Task: estimate the GGA-PBEsol result for ErNiAl [P-62m].
Answer: net magnetization 0.85 Bohr magnetons per atom
Measurements on it find a saturation moment per atom of 2.47 μB (Fe2P type, extrapolated from fields up to 20 kOe).

Q: What does WC give for the (0001) palladium surface [R3̄m] (6.8 Å film)?
A: The density of electronic states g(E) within roughly 0.2 eV on either side of the Fermi level is 2.542 states/eV per atom.

Q: What does optB86b-vdW give for Ta4IrCo [P4/mcc]?
A: The density of electronic states g(E) within roughly 0.4 eV on either side of the Fermi level is 0.885 states/eV per atom.

Q: What does GGA-PBEsol give for the (100) Hg₂As₃Br surface [C2/c] (8.0 Å film)?
A: The electron affinity χ is 3.88 eV.

Q: What does GGA-PBEsol give for neutral antisite lanthanum on the ruthenium sublattice (7-fold site) in Pt₂Ru₃La₈ [P1̄] (26-atom cell)?
A: The density of electronic states g(E) within roughly 0.4 eV on either side of the Fermi level is 0.934 states/eV per atom.

Task: estimate the HSE result for the (110) surface of Au4Ag3Al [P4/mmm] (10.5 Å film) (remark: doubtful).
Answer: density of electronic states g(E) within roughly 0.2 eV on either side of the Fermi level 0.240 states/eV per atom

Q: What does HSE give for a nickel substitutional on rhodium in Rh₃BaB₂ [P6/mmm] (1 in 18)?
A: The substitutional energy is 1.44 eV.

Q: What does GGA-PBEsol give for a germanium substitutional on tin in A15 SnV₃ (1 in 8)?
A: The density of electronic states g(E) within roughly 0.4 eV on either side of the Fermi level is 1.311 states/eV per atom.

Q: What does GGA-PBEsol give for the (001) surface of RuIr [Pmma] (4.7 Å film)?
A: The electron work function is 5.43 eV.

Q: What does r²SCAN+D3(BJ) give for a cadmium substitutional on zinc in ZnMgSr [P6̄m2] (1 in 12)?
A: The substitutional energy is -0.28 eV.

Task: estimate the PBEsol+DMFT result for MnCu₂GeTe₄ [Fmm2].
Answer: long-time d-shell moment in the paramagnet (maximum over sites) 4.303 μ_B and highest instantaneous on-site magnetic moment of the d electrons 4.355 μ_B

Q: What does HISS give for Sn₂NbS₆ [C2/m]?
A: The computed band-gap energy is 0.00 eV.

Task: estimate the HSE result for neutral antisite copper on the gallium sublattice in ordered CuGa₀.₅Al₀.₅O₂ [Pmma] (32-atom cell) (remark: doubtful: the run may have ended in a false, metastable or unconverged electronic or spin state).
Answer: computed widest band gap in the vicinity of the Fermi level 0.931 eV, computed HOMO-LUMO energy gap ΔEHL 0.000 eV, total magnetization of the cell 0.500 μ_B and highest spin magnetic moment among all atomic sites 0.421 μ_B
Experimentally, undoped CuGa0.5Al0.5O2 (alloy, R-3m) has a band gap of 2.84 eV (optical absorption).

Q: What does HSE give for an iridium substitutional on aluminum in pseudobrookite-type dialuminium titanium pentaoxide (1 in 12)?
A: The substitutional energy is 7.40 eV.

Task: estimate the vdW-DF result for the (112̄0) PtCaP surface [P6̄m2] (16.1 Å film).
Answer: density of electronic states g(E) within roughly 0.2 eV on either side of the Fermi level 0.522 states/eV per atom

Q: What does r²SCAN give for Ti₂FeKO₆ [C2/c] (remark: not the ground state)?
A: The cell parameter a is 9.244 Å, the cell parameter along the b axis is 11.53 Å and the c is 6.217 Å.

Q: What does r²SCAN+D3(BJ)-ATM give for Sn₂In₃PdCa₃ [P6̄2m]?
A: The density of electronic states g(E) within roughly 0.2 eV on either side of the Fermi level is 0.265 states/eV per atom.

Q: What does r²SCAN give for a gold substitutional on palladium (next to 4 Cu, 4 Mg and 6 Pd) in CuPd₅Mg₄ [P4/mmm] (1 in 20)?
A: The substitutional energy is 0.22 eV.

Q: What does optPBE-vdW give for a neutral Hf vacancy in HfZr2MoN4 [P3m1] (32-atom cell)?
A: The density of electronic states g(E) within roughly 0.4 eV on either side of the Fermi level is 0.437 states/eV per atom.

Task: estimate the HSE result for C15 LaCo2 [Fd-3m].
Answer: computed band-gap energy 0.00 eV

Task: estimate the HSE12s result for Au substituting for Zn in B2 YbZn [Pm-3m] (1 in 16) (remark: doubtful).
Answer: density of electronic states g(E) within roughly 0.4 eV on either side of the Fermi level 0.493 states/eV per atom

Q: What does r²SCAN+D3(BJ) give for a phosphorus substitutional on sulfur in stannite SnCdAg₂S₄ (1 in 16)?
A: The computed widest band gap in the vicinity of the Fermi level is 0.328 eV and the computed HOMO-LUMO energy gap ΔEHL is 0.000 eV.

Task: estimate the r²SCAN+SOC result for ordered Ca₂NCl₀.₅I₀.₅ [R3̄m].
Answer: reciprocal of the direction-averaged inverse hole effective mass 0.525 m₀

Task: estimate the GW (G0W0@r²SCAN) result for neutral antisite vanadium on the magnesium sublattice (site 2 of 3) in VMg₃O₄ [P2/c] (32-atom cell).
Answer: computed widest band gap in the vicinity of the Fermi level 2.687 eV and computed HOMO-LUMO energy gap ΔEHL 2.687 eV

Task: estimate the r²SCAN+D3(BJ)-ATM+SOC result for an arsenic substitutional on sulfur (site 3 of 5) in W₃NbS₅Te₃ [P3m1] (1 in 15).
Answer: substitutional energy 1.56 eV

Q: What does r²SCAN give for SnSrBa₃S₅ [Cm]?
A: The average distance between Sr and its 6 nearest neighbours is 3.059 Å and the average distance between Ba and its 6 nearest neighbours is 3.170 Å.

Task: estimate the PBEsol+DMFT result for the (112̄0) MoW₂SiC₄ surface [P3m1] (4.7 Å film).
Answer: long-time d-shell moment in the paramagnet (maximum over sites) 0.053 μ_B and highest instantaneous on-site magnetic moment of the d electrons 1.731 μ_B

Q: What does PET-OMAD-S (machine-learned potential) give for a neutral Hg vacancy (site 2 of 3) in CdHgTe2 [Pm] (24-atom cell, from the pure elements)?
A: The ΔEf is 1.69 eV.

Task: estimate the HSE12 result for a freestanding sheet of SbSeCl [P3m1] (1 layer) (remark: doubtful).
Answer: ionisation energy 6.40 eV

Task: estimate the DFT-LDA result for the (11-20) surface of AgAl6 [R-3m] (7.2 Å film).
Answer: electron work function 4.17 eV

Q: What does BEEF-vdW give for Pd2Au3CuSn6 [P-3m1] (remark: doubtful: it includes the strain energy of another functional's geometry)?
A: The enthalpy of formation is -0.20 eV atom⁻¹.

Q: What does r²SCAN+SOC give for the (110) surface of Y5RuCu4 [P4/mmm] (9.6 Å film)?
A: The density of electronic states g(E) within roughly 0.2 eV on either side of the Fermi level is 0.788 states/eV per atom.